{"formula": "Pd (palladium)", "lab value": "volume 14.75 Å³/atom (diffraction)", "xc": "GFN1-xTB (tight binding)", "mean atomic volume [Å^3/atom]": 15.8}
{"formula": "PdPt2Co3O6", "sg": "C2/m", "case": "-2.4% biaxial strain in the (001) plane", "xc": "PET-OMat-S (machine-learned potential)", "mean atomic volume [Å^3/atom]": 10.1}
{"formula": "barium calcium silicide (BaCaSi4)", "sg": "P2/m, No. 10", "xc": "PET-OMAD-S (machine-learned potential)", "mean atomic volume [Å^3/atom]": 22.8}
{"formula": "In6SbAs2P3", "sg": "P31m", "case": "+1% biaxial strain in the (0001) plane", "xc": "PBE", "mean atomic volume [Å^3/atom]": 29.5}
{"formula": "TaNi intermetallic", "sg": "P4/nmm, No. 129", "case": "at 7.5 GPa", "xc": "PBEsol", "mean atomic volume [Å^3/atom]": 13.6}
{"formula": "lithium silver chloride (Li4AgCl5)", "sg": "R-3m, No. 166", "xc": "PBE", "mean atomic volume [Å^3/atom]": 18.1}
{"formula": "hafnium zirconium titanium selenide (HfZr2TiSe8)", "sg": "I-42m, No. 121", "xc": "PBEsol+U", "mean atomic volume [Å^3/atom]": 23.4}
{"formula": "RuCo2Si6", "sg": "P-3m1", "xc": "PET-OMat-S (machine-learned potential)", "mean atomic volume [Å^3/atom]": 13.6}
{"formula": "lead copper selenide (PbCuSe2)", "sg": "P4/mmm, No. 123", "xc": "PBE", "mean atomic volume [Å^3/atom]": 23.8}
{"formula": "rubidium platinum carbide (Rb2PtC2)", "sg": "P-3m1, No. 164", "lab value": "volume 26.08 Å³/atom (diffraction)", "xc": "SevenNet-0 (machine-learned potential)", "mean atomic volume [Å^3/atom]": 26.8}
{"formula": "Nb (columbium)", "case": "at 15 GPa", "lab value": "Nb (Im-3m) at ambient pressure: volume 18.56 Å³/atom (diffraction)", "xc": "PBEsol", "mean atomic volume [Å^3/atom]": 16.3}
{"formula": "YCd3 intermetallic", "sg": "Fm-3m, No. 225", "case": "at 3 GPa", "lab value": "YCd3 (Fm-3m) at ambient pressure: volume 25.45 Å³/atom (diffraction)", "xc": "PET-OMat-S (machine-learned potential)", "mean atomic volume [Å^3/atom]": 22.1}
{"formula": "aluminum bismuth iron oxide (AlBiFe2O6)", "sg": "R3, No. 146", "case": "+0.75% uniaxial strain along [0001]", "xc": "MACE-MPA-0 (machine-learned potential)", "mean atomic volume [Å^3/atom]": 11.5}
{"formula": "magnesium iron oxide (MgFeO3)", "sg": "R-3, No. 148", "case": "-2% uniaxial strain along [0001]", "xc": "PBEsol", "mean atomic volume [Å^3/atom]": 9.3}
{"formula": "zirconium indium bismuth telluride (Zr2InBiTe2)", "sg": "P-4m2, No. 115", "xc": "PBEsol", "mean atomic volume [Å^3/atom]": 24.4}
{"formula": "W3Zr2N5", "sg": "R-3m", "xc": "PBE", "mean atomic volume [Å^3/atom]": 11.0}